Calculated properties

At the DFT-PBEsol level, In2Zn3PdZr2 (P-4m2, #115) shows a formation enthalpy of -0.28 eV/atom.
At the HISS+SOC level, CaB2ZrO6 (R-3c, #167) shows a lowest optical-branch frequency at the BZ center (negative for an imaginary mode) of 61.77 cm^-1.
At the DFT-PBEsol level, SnNiF6 (R-3, #148) (remark: without LO-TO splitting) shows a highest optical phonon frequency at Γ of 575 cm^-1.
At the DFT-PBEsol level, Ca4RbKCs2Sb4 (I4mm, #107) shows a V/N of 40.4 Å^3/atom.
According to DFT-r2SCAN, ZrAg4Te3S (Cm, #8) (lattice parameters set to Ag4TiTe3S values) (remark: without LO-TO splitting) has a highest optical phonon frequency at Γ of 370 cm^-1.
At the LDA+U level, Ti2La2O7 (C2/m, #12) shows a theoretical energy gap of 4.18 eV. As measured, Ti2La2O7 (monoclinic perovskite, P21) has a band gap of 3.8 eV.
According to PBEsol+SOC, Nb3Ti2CN4 (P-6m2, #187) has a DOS within ~0.2 eV of EF of 0.540 states/eV per atom.
According to PET-OMat-S (machine-learned potential), ordered PbSe0.75S1.25 (Cm, #8) has a VRH shear modulus G of 13.39 GPa, an E_Hill of 34.39 GPa, a highest zone-center phonon frequency of the computed cell of 247.9 cm^-1, a ΔH_mix relative to PbS2 (Fd-3m) and PbSe2 (Fd-3m) of 1.343 meV/atom, a polycrystalline Poisson's ratio ν (Hill average) of 0.284 and a polycrystalline longitudinal elastic wave velocity vl of 2.721 km/s.
According to DFT-PBEsol, ScZn2LiO4 (I-42m, #121) has a harmonic average of the effective mass of holes over crystal directions of 2.798 m0, a VRH shear modulus G of 32.64 GPa, an E_Hill of 88.89 GPa, an elastic stiffness coefficient c11 of 123.4 GPa and an elastic stiffness coefficient c12 of 97.41 GPa.
At the r2SCAN+SOC level, Zn3Hg2Cd3S8 (P3m1, #156) (under 1.5 GPa) shows a V/N of 22.7 Å^3/atom.
At the DFT-r2SCAN level, GaAlIn4P2As4 (Cm, #8) shows a lowest optical-branch frequency at the BZ center (negative for an imaginary mode) of 46.26 cm^-1.
At the DFT-r2SCAN level, InZnTi4O2 (P-6m2, #187) (+1.2% equibiaxial strain in (10-10)) shows a V/N of 13.8 Å^3/atom.
According to DFT (LDA), Ca2PH (P-3m1, #164) has a formation enthalpy of -0.77 eV/atom.
At the DFT-HSE06 level, SnAu2Ag3 (C2, #5) shows a bulk elastic modulus of 99 GPa.
According to PET-OMAD-S (machine-learned potential), chalcopyrite CuAlS2 (I-42d) has a V/N of 18.0 Å^3/atom. As measured, it has a volume of 18.38 Å³/atom (diffraction).
At the GAM level, SrY2O4 (Fd-3m) shows a static εr of 15.9. In experiments on SrY2O4 (Pnma), the static permittivity is 15.4 (polycrystal, microwave measurement at 11 GHz).